{"compound": "Pt3TeSe5", "space_group": "P3m1", "method": "rev-vdW-DF2", "average DOS within approximately ±0.2 eV of the Fermi level [states/eV per atom]": 0.362}
{"compound": "Ge3N4", "space_group": "P31c", "system": "-2.4% biaxial strain in the (0001) plane", "method": "DFT (PBEsol)", "a [Å]": 8.032, "unit-cell edge length c [Å]": 6.052, "calculated density [g/cm³]": 5.381, "average nearest-neighbor distance [Å]": 1.819, "shortest N–neighbor distance in the first coordination shell [Å]": 1.808, "longest N–neighbour distance in the first coordination sphere [Å]": 1.841, "expt.": "unstrained Ge3N4 (α, P31c): a = 8.202, c = 5.941 Å, density = 5.25 g/cm³"}
{"compound": "Pt5Pd4Fe2Mn", "space_group": "Pmm2", "system": "-1% uniaxial deformation along [010]", "method": "DFT (PBEsol)", "a [Å]": 3.858, "length of lattice vector b [Å]": 3.813, "unit-cell edge length c [Å]": 11.60, "calculated density [g/cm³]": 15.26, "average nearest-neighbor distance [Å]": 2.701, "shortest Pd–neighbor distance in the first coordination shell [Å]": 2.693}
{"compound": "BaSeO3 (barium selenite)", "space_group": "P21/m", "method": "HSE06@PBE", "calculated minimum direct band gap [eV]": 5.128}
{"compound": "PbIrTi", "space_group": "P-62m", "system": "pressurized to 2 GPa", "method": "DFT (PBEsol)", "a [Å]": 6.760, "unit-cell edge length c [Å]": 4.158, "calculated density [g/cm³]": 13.54, "average nearest-neighbor distance [Å]": 2.704, "mean bond length between the Ir site and its 12 nearest neighbours [Å]": 2.956}
{"compound": "Al3Ga2In2P7", "space_group": "I-4m2", "system": "-2% uniaxial deformation along [001]", "method": "DFT (PBEsol)", "orientationally averaged effective hole mass (harmonic average) [m_0]": 0.388, "elastic strain energy [meV/atom]": 2.060, "tension-positive uniaxial stress [GPa]": -1.461}
{"compound": "BAlN2", "space_group": "P-4m2", "system": "biaxial ε_∥ = -1%, (001) plane", "method": "DFT (r2SCAN)", "CBM effective mass [m_0]": 0.42}
{"compound": "MgCdHf2O6", "space_group": "Pmn21", "method": "DFT (PBEsol)", "E_f [eV/atom]": -2.92}
{"compound": "MoTiC", "space_group": "R3m", "method": "MACE-MPA-0 (machine-learned potential)", "remark": "doubtful: the cell is unstable against strain in DFT", "c11 [GPa]": 371.9, "c12 [GPa]": 150.4, "c13 [GPa]": 125.7, "c33 [GPa]": 300.8, "c44 [GPa]": 0.93}
{"compound": "AlInPAs", "space_group": "P3m1", "system": "-2.4% biaxial strain parallel to (0001), zero out-of-plane strain", "method": "WC", "calculated band gap [eV]": 0.62}
{"compound": "HfZr2WF12", "space_group": "R-3m", "system": "-0.75% uniaxial strain along [1-100]", "method": "PET-OMat-S (machine-learned potential)", "elastic strain energy [meV/atom]": -0.252, "tension-positive uniaxial stress [GPa]": -0.006}
{"compound": "ordered MoS0.75Te1.25", "space_group": "Pm", "method": "PBE+D3(BJ)", "shortest Mo–neighbor distance in the first coordination shell [Å]": 2.386, "longest Mo–neighbour distance in the first coordination sphere [Å]": 2.727}
{"compound": "TaWCo6", "space_group": "P4/mmm", "method": "EAM (force field)", "c44 [GPa]": 123.4, "Poisson's ratio (Hill)": 0.384, "v_L (polycrystal) [km s⁻¹]": 4.843, "isotropic aggregate V_S [km s⁻¹]": 2.102, "Debye temperature from elastic constants [K]": 306.2}
{"compound": "Cr3InN4", "space_group": "Pm-3m", "method": "DFT (LDA)", "remark": "not the ground state", "largest on-site spin moment [Bohr magnetons]": 2.389}
{"compound": "Ir3Pt", "space_group": "P2/m", "system": "using the PtNi3 cell parameters", "method": "LAK", "average DOS within approximately ±0.2 eV of the Fermi level [states/eV per atom]": 0.951, "Fermi velocity averaged over the Fermi surface [10⁵ m/s]": 6.032}
{"compound": "MoW2O9", "space_group": "P-3m1", "method": "DFT (LDA)", "cell volume per atom [A^3/atom]": 13.5}
{"compound": "TiCd", "space_group": "P4/nmm", "method": "DFT (PBEsol)", "cell volume per atom [A^3/atom]": 18.2, "expt.": "volume = 18.88 Å³/atom (diffraction)"}
{"compound": "NaLiTa2S6", "space_group": "R32", "system": "at 15 GPa", "method": "DFT (PBEsol)", "a [Å]": 6.299, "unit-cell edge length c [Å]": 14.97, "calculated density [g/cm³]": 5.658, "average nearest-neighbor distance [Å]": 2.309, "shortest Ta–neighbor distance in the first coordination shell [Å]": 2.321, "longest Ta–neighbour distance in the first coordination sphere [Å]": 2.363}
{"compound": "zinc metasilicate ilmenite", "method": "DFT (PBEsol)", "E_f [eV/atom]": -2.26, "expt.": "ZnSiO3 (phase not stated): formation enthalpy = -2.616 eV/atom"}
{"compound": "ordered WSe0.25S1.75", "space_group": "Cm", "system": "biaxial ε_∥ = -1.2%, (100) plane", "method": "PBE+D3(BJ)", "cell volume per atom [A^3/atom]": 17.4}
{"compound": "Tl2CuSr2O6", "space_group": "Cmce", "system": "-1.6% uniaxial deformation along [010]", "method": "DFT (PBEsol)", "cell volume per atom [A^3/atom]": 14.3}
{"compound": "MgSn2CdO4", "space_group": "P4mm", "method": "optB88-vdW", "orientationally averaged effective hole mass (harmonic average) [m_0]": 1.151}
{"compound": "ZrLaNO2", "space_group": "Pmma", "method": "DFT (r2SCAN)", "remark": "doubtful", "orientationally averaged effective hole mass (harmonic average) [m_0]": 0.667}
{"compound": "Cu3Au-type AuAg3", "method": "PET-OMAD-S (machine-learned potential)", "remark": "without LO-TO splitting", "highest Γ-point phonon frequency [1/cm]": 169}